| compound | space group | experimental value | functional | energy of formation [eV per atom] |
|---|---|---|---|---|
| CsGeI3 | R3m | - | LAK | -0.88 |
| thulium nickel borocarbide (TmNi2B2C) | I4/mmm | - | rVV10 | -0.48 |
| CsCl-type RhGa | - | formation enthalpy = -146.4 kJ/mol (powder, high-temperature direct synthesis calorimetry) | r²SCAN | -0.72 |
| haydeeite (Cu3Mg(OH)6Cl2) | - | - | vdW-DF3-opt2 | -1.14 |